Simulation summary

Formula  Space group  System  Functional  Remark  Electron affinity χ [eV]  experiment
Y2ScInN4 (yttrium scandium indium nitride)  No. 25  (110) surface, 8.4 Å film  vdW-DF3-opt2  -  3.5  -
GeI2  No. 186  2D sheet, 2 layers  r2SCAN+rVV10  -  3.6  -
HfSTe  No. 156  2D sheet, 1 layer  HSE12s  doubtful  4.5  -
LiZnCl3 (lithium zinc chloride)  No. 12  2D sheet, 1 layer  r2SCAN+D3(BJ)  -  2.8  -
Cd6Se5Te(10-10)  No. 157  6.5 Å film  DFT-r2SCAN  -  3.8  -
ZrSe2 (zirconium selenide)  No. 187  2D sheet, 2 layers  r2SCAN+D3(BJ)  -  5.6  ZrSe2 (P-3m1): electron affinity = 5.02 eV ((001) face, photoemission threshold minus known band gap)
NiWO4  P2/c  (010) surface, 5.6 Å film  DFT-PBEsol  not the ground state  6.5  -
K2CdO2 (potassium cadmium oxide)  No. 60  (010) surface, 9.2 Å film  DFT-r2SCAN  -  1.9  -
VGeO4  I41md  (110) surface, 6.6 Å film  DFT-HSE06  -  5.2  -
SrSiO3(010)  No. 33  11.3 Å film  HLE17  -  1.8  -
CsMgI3 (cesium magnesium iodide)  No. 194  (10-10) surface, 21.1 Å film  DFT (LDA)  -  2.3  -
Zn3S2Te(11-20)  No. 156  7.9 Å film  optB88-vdW  -  3.6  -
NaAlPo2  I4/mcm  (101) surface, 8.0 Å film  mBEEF  -  3.5  -
BaSnS3 (barium tin sulfide)  No. 62  (001) surface, 7.3 Å film  DFT-PBEsol  -  3.7  -
Sr2SiO4(001)  No. 70  6.4 Å film  r2SCAN+D4  -  2.0  -
In5N2PAs2(11-20)  No. 160  5.9 Å film  DFT-HSE06  -  4.3  -
InGa2As2Sb(100)  No. 119  10.5 Å film  optPBE-vdW  -  4.4  -
Ta2TiO6 (tantalum titanium oxide)  No. 136  (001) surface, 4.4 Å film  DFT-PBEsol  -  3.5  -
InP (indium phosphide)  No. 136  (100) surface, 17.9 Å film  r2SCAN+D3(BJ)-ATM  -  4.1  InP (F-43m): electron affinity = 4.3 eV ((100) face, cleaned and annealed surface, UV photoemission)
Ta2NbO6 (tantalum niobium oxide)  No. 136  (101) surface, 8.6 Å film  DFT (LDA)  -  5.0  -
FeSeS(001)  No. 198  11.0 Å film  DFT (LDA)  -  4.7  -
HfTi2SiO8(010)  No. 35  9.7 Å film  rMS-RPBEl  -  5.3  -
Sn2PtS6 (tin platinum sulfide)  No. 148  2D sheet, 1 layer  rev-vdW-DF2  -  4.8  -
Pb2GeBr6  No. 162  2D sheet, 4 layers  SG4  -  3.9  -